Calculated properties

| compound | space group | system | theory | remark | heat of formation [eV/atom] | experiment |
|---|---|---|---|---|---|---|
| rhombohedral CdGeCl6 | #146 | - | PBE+D3 | doubtful: it includes the strain energy of another functional's geometry | -1.0 | - |
| monoclinic SrCaCd4Sb4 | #12 | - | r2SCAN | - | -0.6 | - |
| 2H-aluminum monophosphide | - | - | r2SCAN+rVV10 | - | -0.7 | AlP (F-43m): formation enthalpy = -39.8 kcal/mol (298 K) |
| SnGeSeTe | R3m | - | AM05 | doubtful: it includes the strain energy of another functional's geometry | -0.2 | - |
| rock-salt zirconium(IV) carbide | #225 | - | PBE | - | -0.9 | formation enthalpy = -192 kJ/mol, or -0.995 eV/atom (face-centred cubic, 298 K) |
| HfMoP | P-62m | - | PBE | - | -1.0 | - |
| alpha-quartz germanium(IV) oxide | #152 | - | PBEsol | - | -1.7 | formation enthalpy = -550 kJ/mol (298 K, thermochemical tables) |
| monoclinic W3MoS4Te2Se2 | #6 | - | r2SCAN | doubtful: it includes the strain energy of another functional's geometry | -0.7 | - |
| rhombohedral Li2TaNbO6 | #148 | - | PBEsol | - | -2.7 | - |
| tetragonal lithium metagallate | #141 | - | SevenNet-l3i5 (machine-learned potential) | - | -1.9 | - |
| β-diplatinum silicide | - | - | r2SCAN | - | -0.6 | Pt2Si (I4/mmm): formation enthalpy = -190 kJ/mol (298.15 K, calorimetry) |
| trigonal ordered InP0.5Sb0.5 | #156 | - | r2SCAN | - | -0.2 | - |
| Mg3ZnSi4N8 | R-3m | - | PBE | - | -0.8 | - |
| Zn2ZrTiO6 | C2/m | - | r2SCAN+D3(BJ) | - | -2.7 | - |
| tetragonal gallium orthoniobate | #119 | - | r2SCAN | - | -2.5 | - |
| orthorhombic Fe3Co | #65 | - | MACE-MPA-0 (machine-learned potential) | - | 0.0 | - |
| tetragonal RuIr2Si6 | #139 | - | PET-OMat-S (machine-learned potential) | - | -0.4 | - |
| monoclinic Bi2ScSbSe2Te4 | #6 | - | PBE+D3(BJ) | - | -0.5 | - |
| tetragonal Fe2NiNO | #107 | - | LDA | doubtful: it includes the strain energy of another functional's geometry | -0.5 | - |
| CsI | Fm-3m | - | MACE-MPA-0 (machine-learned potential) | - | -1.7 | CsI (Pm-3m): formation enthalpy = -337 kJ/mol, or -1.75 eV/atom (298 K) |
| monoclinic SnHfGeSiO8 | #3 | - | PBE | - | -2.2 | - |
| 1T-platinum(IV) selenide | #164 | - | r2SCAN | doubtful: it includes the strain energy of another functional's geometry | -0.4 | - |
| Ge2SiC3 | Cm | - | RPBE | doubtful: it includes the strain energy of another functional's geometry | 0.5 | - |
| orthorhombic dicalcium lead tetraoxide | #55 | - | MACE-MPA-0 (machine-learned potential) | - | -2.3 | - |
| β-indium(II) selenide | - | - | PBEsol+D3(BJ) | doubtful: it includes the strain energy of another functional's geometry | -0.4 | InSe (phase not stated): formation enthalpy = -118 kJ/mol (powder, 298.15 K, uncertainty 13 kJ/mol, auxiliary data not documented, oxygen combustion calorimetry) |
| rhombohedral HfZr2Se6 | #148 | atomically thin sheet, 1 layer thick | PBE+D3(BJ) | - | -1.2 | - |
| W3MoSe4Te3S | Pm | - | LDA+SOC | doubtful: it includes the strain energy of another functional's geometry | -0.5 | - |
| Ge10SiCP12 | - | atomically thin sheet | PW91 | doubtful: it includes the strain energy of another functional's geometry | 0.1 | - |
| InGaSe2 | Pmn21 | - | optB86b-vdW | doubtful: it includes the strain energy of another functional's geometry | -0.5 | - |
| Hf3TiAuZn | Cm | - | optB88-vdW | doubtful: it includes the strain energy of another functional's geometry | -0.3 | - |
| orthorhombic SnGe4Si | #44 | - | AM05 | doubtful: it includes the strain energy of another functional's geometry | 0.1 | - |
| monoclinic ordered Sn2.5Ge0.5N4 | #6 | - | PET-MAD-S 1.6+D3(BJ) (machine-learned potential) | - | 0.1 | - |